First-principles data

Task: estimate the optB88-vdW result for Hf₂Nb₃CN₄ in Cm (sheared by +3% between the [001] and [010] axes).
Answer: calculated band gap 0.00 eV

Task: estimate the DFT (PBEsol) result for LiFeZr₂O₆ in Amm2 (remark: not the ground state).
Answer: calculated band gap 0.47 eV

Q: What does optB86b-vdW give for S in P3₁21?
A: The calculated band gap is 2.44 eV.
Experimentally, S (Fddd) has a band gap of 2.5 eV.

Q: What does DFT (PBEsol) give for fcc La in Fm3̄m?
A: The calculated band gap is 0.00 eV.
As measured, it has a band gap of 0 eV (fcc, a metal, no gap).

Q: What does PW91 give for Au₂PdSn in C2/m (under an applied pressure of 0.5 GPa)?
A: The calculated band gap is 0.00 eV.

Task: estimate the DFT (PBE) result for Nb₂Ti₂CN₃ in Cmmm (-2.25% uniaxial strain parallel to [001]).
Answer: calculated band gap 0.00 eV

Q: What does HSE03 give for SrGeMoO6 in P312?
A: The calculated band gap is 2.94 eV.

Task: estimate the PBE+D3 result for LiIn in R3̄m.
Answer: calculated band gap 0.00 eV

Q: What does hybrid DFT (HSE06) give for ScInN2 in R-3m (at 6 GPa)?
A: The calculated band gap is 3.14 eV.

Task: estimate the HSE06@PBE result for orthorhombic GeS.
Answer: calculated band gap 1.68 eV
When GeS (Pnma) is measured, the band gap is 1.6 eV.

Task: estimate the hybrid DFT (HSE06) result for Na₃SI in Pm3̄m (relaxed from the R32 structure).
Answer: calculated band gap 3.47 eV

Q: What does DFT (PBEsol) give for MoSi2-type CuZr₂?
A: The calculated band gap is 0.00 eV.
In the lab, it shows a band gap of 0 eV (a metal, no gap).

Task: estimate the TASK result for PtSO in R3m.
Answer: calculated band gap 1.48 eV

Q: What does PBE+D3(BJ) give for defect chalcopyrite CdGa₂Te₄ in I4̄?
A: The calculated band gap is 1.15 eV.

Task: estimate the DFT (r2SCAN) result for YSc₂InN₄ in R3̄m (uniaxial [0001] strain of -3.6%, laterally clamped).
Answer: calculated band gap 1.11 eV

Q: What does HSE06@PBE give for HfSnSi₂O₈ in I4̄m2?
A: The calculated band gap is 4.77 eV.

Task: estimate the DFT-LDA result for Ge8S2Se5Te in Pm (-2% uniaxial strain along [100]).
Answer: calculated band gap 0.52 eV

Task: estimate the DFT (PBE) result for Ti₂ZrMoSi₄ in C2/m.
Answer: calculated band gap 0.00 eV

Q: What does PBE+D3(BJ) give for rock-salt BaTe in Fm-3m (-4.5% uniaxial strain along [111], other dimensions held)?
A: The calculated band gap is 1.32 eV.

Task: estimate the HSE06@PBE result for cinnabar-type HgSe in P3121.
Answer: calculated band gap 1.02 eV
In the lab, HgSe (F-43m) shows a band gap of 0.0 eV (zero-gap material).

Q: What does DFT (r2SCAN) give for Sc2TaNbO8 in I-4 (-1% biaxial strain in the (001) plane)?
A: The calculated band gap is 3.91 eV.

Q: What does PBE0@PBE give for Sr₃GaPO₇ in P6₃mc (fixed Ba₃GaPO₇ cell)?
A: The calculated band gap is 5.22 eV.

Q: What does DFT (PBE) give for ordered W₀.₅Mo₀.₅SeTe in P6̄m2 (+1% biaxial strain parallel to (0001), zero out-of-plane strain)?
A: The calculated band gap is 0.27 eV.

Task: estimate the DFT (PBEsol) result for ZrGeSi in F222.
Answer: calculated band gap 0.00 eV

Task: estimate the HSE06@PBE result for GeSiN₂O in P2₁ (ε_biax = -1.2% in the (001) plane).
Answer: calculated band gap 5.46 eV

Task: estimate the DFT (PBEsol) result for Pd₃Au₃Sn₂ in R3̄m (fixed Co₃Au₃Sn₂ cell).
Answer: calculated band gap 0.00 eV

Q: What does PBE0 give for orthorhombic CsPbBr3 in Pnma (-1.2% biaxial strain in the (001) plane)?
A: The calculated band gap is 4.46 eV.

Q: What does PBE0+D3(BJ)-ATM give for KMgScN2 in P-4m2 (+2.4% uniaxial strain along [001], other dimensions held)?
A: The calculated band gap is 3.10 eV.

Task: estimate the DFT (PBEsol) result for In₂Ga₃YN₆ in P3m1 (+1.5% biaxial strain parallel to (0001), zero out-of-plane strain).
Answer: calculated band gap 0.49 eV

Q: What does rev-vdW-DF2 give for MoSeTe in P3m1?
A: The calculated band gap is 0.15 eV.

Q: What does GW (G0W0 from PBE) give for cotunnite-type MgH₂?
A: The calculated band gap is 3.34 eV.

Task: estimate the HSEsol result for NaCl-type MnTe (remark: not the ground state).
Answer: calculated band gap 0.00 eV
As measured, MnTe (P63/mmc) has a band gap of 1.3 eV (roughly, an indirect gap, at liquid-helium temperature, on a bulk sample).